{"formula": "EuNiSn3", "sg": "I4mm", "case": "+0.8% biaxial strain in the (001) plane", "xc": "PET-OMat-S (machine-learned potential)", "volume per atom [Å^3/atom]": 24.7}
{"formula": "AgK₅O₂Se", "sg": "P4/mmm, tetragonal", "case": "under uniaxial strain of -2% in the [001] direction", "xc": "DFT-PBEsol", "remark": "doubtful", "average electron effective mass [m_e]": 0.56}
{"formula": "Mo₃NbHf₂", "sg": "R3̄m, rhombohedral", "xc": "PET-MAD-S 1.6 (machine-learned potential)", "elastic stiffness c44 [GPa]": 54.13, "Poisson's ratio (Voigt–Reuss–Hill average)": 0.337, "aggregate compressional wave velocity V_P [km/s]": 4.764, "S-wave velocity of the polycrystalline material [km/s]": 2.363, "Debye characteristic temperature from elastic data [K]": 299.2}
{"formula": "NiGe4", "sg": "P3121", "xc": "SevenNet-l3i5 (machine-learned potential)", "bulk modulus K [GPa]": 85}
{"formula": "Ga₂Zr₃", "sg": "P4/mbm, tetragonal", "measured": "a = 7.349, c = 3.692 Å (diffraction)", "xc": "DFT-r2SCAN", "volumetric mass density [g/cm^3]": 6.889, "mean nearest-neighbour (NN) spacing [Å]": 2.715, "length of lattice vector a [Å]": 7.338, "lattice constant c [Å]": 3.699, "avg. 1NN shell distance (Zr site) [Å]": 3.061}
{"formula": "Al₂Mo", "sg": "I4/mmm, tetragonal", "xc": "PET-OMat-S (machine-learned potential)", "volume per atom [Å^3/atom]": 15.4}
{"formula": "TlCuS₂", "sg": "P4̄m2, tetragonal", "measured": "TlCuS2 (I-42d): formation enthalpy = -98.61 kJ/mol (298 K, EMF with liquid electrolyte)", "xc": "WC", "formation energy per atom [eV/atom]": -0.25}
{"formula": "NbLa₂KO₆", "sg": "C2/m, monoclinic", "xc": "r2SCAN50", "calculated band-gap energy [eV]": 8.32}
{"formula": "Ag₄Mo", "sg": "I4/m, tetragonal", "xc": "DFT-r2SCAN", "volume per atom [Å^3/atom]": 17.4}
{"formula": "C₂₆H₁₂F₂N₂O₄", "sg": "P2₁/c, monoclinic", "case": "at p = 0.5 GPa", "measured": "C26H12F2N2O4 (P21/c) at ambient pressure: volume = 10.64 Å³/atom (295 K, diffraction)", "xc": "r2SCAN+D3(BJ)-ATM", "volume per atom [Å^3/atom]": 9.8}
{"formula": "C₄H₄N₈O₂", "sg": "P2₁/c, monoclinic", "case": "under uniaxial strain of -2.4% in the [001] direction", "xc": "HISS", "calculated band-gap energy [eV]": 3.96}
{"formula": "Ca₆SO₂F₆", "sg": "P3̄1m, trigonal", "xc": "DD-RSH-CAM", "calculated band-gap energy [eV]": 7.85}
{"formula": "ZnCd₃S₃Te", "sg": "P3m1, trigonal", "case": "under uniaxial strain of -2% in the [112̄0] direction", "xc": "DFT-r2SCAN", "energy relative to the unstrained structure [meV/atom]": 1.733, "applied uniaxial stress (σ > 0 for tension) [GPa]": -1.006}
{"formula": "Zn₅MgS₃Te₃", "sg": "P3m1, trigonal", "case": "under uniaxial strain of -0.75% in the [112̄0] direction", "xc": "HSE06@PBE", "calculated band-gap energy [eV]": 1.25}
{"formula": "Zn3Al2S5Se", "sg": "R3", "case": "+2% biaxial strain in the (0001) plane", "xc": "revPBE0", "calculated direct band gap [eV]": 4.018, "median of the optical transition energies [eV]": 8.204}
{"formula": "Sc6MnZnN2", "sg": "R32", "xc": "DFT-HSE06", "electronic density of states near the Fermi level (within about 0.2 eV) [states/eV per atom]": 0.273, "spin polarisation of the electronic states near the Fermi level [%]": -41.73, "maximum local spin moment [Bohr magnetons]": 4.423}